Compound & Space group & Case & Functional & Remark & Top optical phonon [cm⁻¹] & experiment \\
\hline
HfIr & Pmma & - & r²SCAN & without LO-TO splitting & 162 & - \\
ScGa2Al2N5 & R3m & +1% biaxial strain in the (0001) plane, other dimensions held & HSE & without LO-TO splitting & 803 & - \\
Pb$_3$HgS$_4$ & P4/mmm & - & PET-OMat-S (machine-learned potential) & without LO-TO splitting & 244 & - \\
VWS2Te2 & P3m1 & - & rVV10 & without LO-TO splitting & 370 & - \\
Sr$_2$SiGeO$_6$ & P2$_1$ & - & rigid-ion Morse (force field) & without LO-TO splitting & 959 & - \\
theta-Al$_2$O$_3$ & - & - & GGA-PBEsol & without LO-TO splitting & 816 & Al2O3 (corundum, R-3c): highest zone-centre phonon = 751 cm⁻¹ (ceramic, Raman backscattering) \\
CaSnCl$_4$ & C2/m & at the lattice parameters of CaSnBr$_4$ & rVV10 & without LO-TO splitting & 220 & - \\
ScIn$_2$AlN$_4$ & R-3m & external pressure of 4 GPa & r²SCAN & without LO-TO splitting & 676 & - \\
HfNbSi$_2$O$_7$ & C2 & - & GGA-PBEsol & without LO-TO splitting & 1151 & - \\
LaAgCdSb$_2$ & P3m1 & - & HSE & without LO-TO splitting & 141 & - \\
KMgCuSe$_2$ & P2/c & external pressure of 6 GPa & GGA-PBEsol & without LO-TO splitting & 399 & - \\
Au2Ga & P63/mmc & - & HSE & without LO-TO splitting & 164 & - \\
Sc$_3$Te$_2$Se & P-3m1 & - & HSE & without LO-TO splitting & 248 & - \\
Ti$_3$GeO$_8$ & Pmmm & - & GGA-PBEsol & without LO-TO splitting & 806 & - \\
CdZn3Se3Te & Cm & -1.5% uniaxial strain along [001] & HSE & without LO-TO splitting & 199 & - \\
Y$_2$Co$_2$Cu & Immm & - & GGA-PBEsol & without LO-TO splitting & 219 & - \\